First-principles data

HSEsol gives metacinnabar (HgS) (+1% uniaxial strain along [001], other dimensions held) a calculated smallest direct gap of 0.311 eV, an energy relative to the unstrained cell of 0.669 meV/atom and a uniaxial stress, positive in tension of 0.884 GPa. In the lab, HgS (F-43m) shows an optical gap of 0.54 eV (film, absorption edge from transmission and reflection).

DFT-HSE06 predicts that Li2YO6I in R-3 (at 4 GPa) has a calculated smallest direct gap of 5.218 eV.

PBE0 gives In3Ga3As4P2 in P3m1 a calculated smallest direct gap of 1.312 eV.

DFT-PBEsol predicts that LuSeO₃F in No. 11 (on the lattice of InSeO3F) has a calculated smallest direct gap of 3.637 eV.

DFT-HSE06 predicts that sodium copper arsenide (Na₂CuAs) in No. 63 (-2% uniaxial strain along [001]) has a calculated smallest direct gap of 1.423 eV, an energy relative to the unstrained cell of 1.326 meV/atom and a uniaxial stress, positive in tension of -1.026 GPa.

B1WC predicts that yttrium tungsten nitride (YWN₃) in No. 6 (+2.4% biaxial strain in the (001) plane) has a calculated smallest direct gap of 2.149 eV.

DFT-HSE06 gives Ag₂CuSbS₄ in No. 121 a calculated smallest direct gap of 0.950 eV.

SG4 predicts that sodium oxide (NaO) in No. 187 has a calculated smallest direct gap of 1.787 eV.

HSE06+D3 gives GaBrI₂ in No. 8 (on the lattice of AlBrI2) a calculated smallest direct gap of 2.815 eV.

HISS+SOC gives dolomite-type SrMgC₂O₆ (-1% biaxial strain in the (0001) plane) a calculated smallest direct gap of 8.352 eV.

DD-r²SCANH+SOC gives cubic double perovskite Sr₂AlNbO₆ a calculated smallest direct gap of 5.446 eV.

DFT-r2SCAN gives magnesium indium aluminum oxide (MgInAlO₄) in No. 160 (-1% uniaxial strain along [0001]) a calculated smallest direct gap of 3.546 eV.

r²SCAN-L predicts that Cd₄Mg₂STe₅ in No. 156 has a calculated smallest direct gap of 1.235 eV.

DFT (LDA) gives Zn₂SnGeN₄ in No. 82 (+1% uniaxial strain along [001], other dimensions held) a calculated smallest direct gap of 0.785 eV.

PBEsol+D3 gives Ba₄BiTe₂Br in No. 139 a calculated smallest direct gap of 0.695 eV.

HSE06+D3 gives InCl₂Br in No. 12 (+3% shear strain between [010] and [001]) a calculated smallest direct gap of 4.587 eV, an energy relative to the unstrained cell of 1.097 meV/atom and a shear stress of 0.146 GPa.

DFT-HSE06 predicts that NaAu2AlF6 in R-3 has a calculated smallest direct gap of 2.747 eV.

evGW0@r²SCAN gives silver zinc tin telluride (Ag₂ZnSnTe₄) in No. 82 (+1.5% biaxial strain in the (001) plane) a calculated smallest direct gap of 0.787 eV.

sX-LDA predicts that Mg₂Hg₂SSeTe₂ in No. 35 (on the lattice of Cd2Hg2SSeTe2) has a calculated smallest direct gap of 0.804 eV.

DD-r²SCANH predicts that SrPb₂Br₅Cl in No. 8 (on the lattice of CaPb2Br5Cl) has a calculated smallest direct gap of 5.312 eV.

PBEsol+SOC predicts that zirconium rhodium phosphide (ZrRhP) in No. 216 has a calculated smallest direct gap of 1.821 eV.

r²SCAN+rVV10 predicts that Ge₃Si₁₁ in No. 160 has a calculated smallest direct gap of 1.527 eV.

HISS predicts that hafnium titanium tin oxide (HfTiSnO₆) in No. 149 (at 1.5 GPa) has a calculated smallest direct gap of 4.977 eV.

SCAN+rVV10 predicts that strontium lead selenide (SrPb₅Se₆) in No. 12 (at 1.5 GPa) has a calculated smallest direct gap of 1.055 eV.